[r2SCAN meta-GGA] Gd₃Y₂Pt₂Pb intermetallic (C2/m): mass density = 9.77 g/cm^3, formation energy ΔE_cp relative to the most competing phases = 86 meV per atom, atomization energy per atom = 5.17 eV per atom, total DOS at the Fermi energy = 0.61 per eV per atom
[our DFT code (PBEsol)] InSe: monolayer InSe with 1 F and 2 O added, structure 8cd22e: energy relative to the starting structure = -0.36 eV
[vdW-DF3-opt2] alpha-GeSe: V/N = 23.3 Å^3/atom [experimental value: volume 22.91 Å³/atom (diffraction)]
[r2SCAN+rVV10] KSrSb (P63/mmc): formation energy = -0.99 eV per atom
[r2SCAN meta-GGA] titanium silver nitride (Ti₂AgN) (P6₃/mmc): V/N = 13.5 Å^3/atom
[r2SCAN meta-GGA] MgPtAu intermetallic (Cmmm), (511) slab: specific surface energy = 1.33 J m-2
[DFT (PBE)] Cl–Si(NH)–O–Si–NH₂ dimer under −1% strain: combined strain and steric hindrance energy = 0.89 eV per dimer, ionization energy E_I = 4.59 eV
[r2SCAN+rVV10] zinc aluminum sulfide (ZnAl₂S₄) (Fd3̄m): formation energy = -1.22 eV per atom
[r2SCAN+rVV10] PbGeO₃ (R3̄): hole effective mass in the lightest direction = 0.78 m0, hole effective mass in the heaviest direction = 1.15 m0, m*_DOS,h = 0.99 m0, splitting between the top two valence bands at the VBM = 1.04 eV, minimum splitting between the top two valence bands near the VBM = 0.88 eV, splitting between the spin-up and spin-down valence band maxima = 0.00 eV
[r2SCAN with independent particles and HSE06's gap, at long wavelengths] ZrSiO4 (I41/amd), gap: HSE06, wavelength: 193, thickness: 500: static refractive index in the independent-particle approximation = 1.89, IPA birefringence Δn(0) in the static limit = 0.058 [experimental value: refractive index 1.93 (zircon, at 589 nm, single value listed), size of the birefringence 0.055 (zircon, single crystal, visible)]
[DFT (PBE)] La3Ga (Pm-3m): mass density = 6.68 g/cm^3, formation energy ΔE_cp relative to the most competing phases = 53 meV per atom, atomization energy per atom = 4.09 eV per atom, total DOS at the Fermi energy = 1.48 per eV per atom
[r2SCAN meta-GGA] (001) Sc₂CO surface (I4₁/amd): specific surface energy = 1.31 J m-2
[r2SCAN+rVV10] LuOCl (P4/nmm): net spin moment = 0.00 μ_B/atom
[r2SCAN+rVV10] TlGaF4 (Pnma): mass density = 6.88 g/cm^3, formation energy ΔE_cp relative to the most competing phases = -34 meV per atom, atomization energy per atom = 4.16 eV per atom
[DFT (PBE)] Zr₃Si₅ contact to 2.5 × 10²⁰ cm⁻³ doped Si with 1/3 monolayer of Ga in atomic plane 1: ideal work of separation = 2.48 J m-2
[VASP (PBEsol, Makov-Payne)] Sn impurity in Al₃₈Ga₈B₂N₄₈ strained by −1.5%: depth of the (+/−) level = 0.211 eV, effective electron correlation energy U = -0.0227 eV, vertical ionization energy of the defect = 1.45 eV